Simulation summary

Crystal, Space group, System, lab value, Theory, Result
Ge1 O5 Sn1 Zn1, "C2/c, #15", -, -, r2SCAN meta-GGA, computed smallest direct gap 2.541 eV
Al1 Ga7 S8, "P3m1, #156", ε_biax = -1% in the (0001) plane, -, r2SCAN0, computed smallest direct gap 4.080 eV
C4H3N3, "Pc, #7", uniaxial strain ε = +3% along [001], -, HSE06+D3, computed smallest direct gap 5.660 eV; energy relative to the unstrained structure 1.312 meV per atom; σ_uniaxial (tensile > 0) 1.286 GPa
Si, C2/m, +2.4% biaxial strain in the (010) plane, "unstrained Si (Fd-3m): smallest direct gap = 3.37 eV (0 K, at Gamma point); unstrained Si (phase not stated): hole mass = 0.16 m_e (lowest hole mass)", HSE06 hybrid DFT, computed smallest direct gap 1.576 eV; hole effective mass (harmonic mean over directions) 0.264 m₀; energy relative to the unstrained structure 15.06 meV per atom; half-trace of the in-plane stress tensor (compression negative) 4.667 GPa
Cd1 Ga4 P4 Se1, "Cm, #8", -, -, B3LYP, computed smallest direct gap 2.394 eV
Mo3S5Se, R3, -, -, HSE06 hybrid DFT, computed smallest direct gap 1.153 eV
Ga2BPAs2, Imm2, +3% biaxial strain in the (001) plane, -, GW (G0W0@r2SCAN), computed smallest direct gap 1.301 eV
zircon-type ScVO4, I41/amd, +2% biaxial strain in the (001) plane, "unstrained ScVO4 (I41/amd): optical gap = 3.49 eV (77 K, lowest band of the luminescence excitation spectrum)", DFT (PBEsol), computed smallest direct gap 2.651 eV
Ba2 O9 Sn3 Sr1, "Cmmm, #65", -, -, HSE06 hybrid DFT, computed smallest direct gap 2.890 eV
zinc(II) sulfide, "P6_3mc, #186", uniaxial strain ε = +2.25% along [1-100], "unstrained ZnS (sphalerite, F-43m): band gap = 3.6 eV", DFT (PBEsol), computed smallest direct gap 1.992 eV
Al2 Cu1 I1 S3, "Cm, #8", uniaxial strain ε = +1.5% along [100], -, HSE06 hybrid DFT, computed smallest direct gap 2.832 eV; energy relative to the unstrained structure 1.218 meV per atom; σ_uniaxial (tensile > 0) 1.143 GPa
Al1 Ga1 N4 Y2, "C2/m, #12", uniaxial strain ε = +1% along [010], -, r2SCAN meta-GGA, computed smallest direct gap 2.133 eV
Br1 C3 N1, "P2_1/m, #11", -, -, DD-r2SCANH, computed smallest direct gap 6.424 eV
Cd4MgSTe4, Cm, -, -, DFT-LDA, computed smallest direct gap 0.595 eV
Ge1 Sc4 Sn1 Te8, "R3m, #160", -, -, LMBJ, computed smallest direct gap 0.931 eV
C12H8N2O4, P-1, at 1 GPa, -, PBEsol+D3(BJ), computed smallest direct gap 2.176 eV
sulphur, "C2/c, #15", +3% shear deformation between [010] and [001], -, DD-RSH-CAM, computed smallest direct gap 3.530 eV
niobia, "C2/m, #12", +1.12% shear deformation between [100] and [010], "unstrained Nb2O5 (orthorhombic, Pbam): band gap = 3.5 eV", HSE06 hybrid DFT, computed smallest direct gap 4.284 eV; hole effective mass (harmonic mean over directions) 1.180 m₀; energy relative to the unstrained structure 0.259 meV per atom; σ_shear 0.429 GPa
Cd2 S2 Se1 Zn1, "P3m1, #156", -, -, GW (G0W0@LDA), computed smallest direct gap 1.135 eV
Cs2CaMg2Te4, C2/m, -, -, DFT (PBEsol), computed smallest direct gap 2.158 eV
Mg2ZnBN3, P63/mmc, "-2.25% biaxial strain in the (0001) plane, other dimensions held", -, HSE06 hybrid DFT, computed smallest direct gap 2.207 eV; hole effective mass (harmonic mean over directions) 0.514 m₀; energy relative to the unstrained structure 11.78 meV per atom; half-trace of the in-plane stress tensor (compression negative) -7.208 GPa
Ga2 Ge1 Mg1 N4, "Pmm2, #25", constrained to the MgGa2SnN4 lattice, -, HSE06 hybrid DFT, computed smallest direct gap 1.867 eV
Br1 Cs1 I1, "Cm, #8", -, -, HISS, computed smallest direct gap 2.358 eV
Ba2 Hf1 O1 S3, "Immm, #71", -, -, evGW0@r2SCAN, computed smallest direct gap 3.208 eV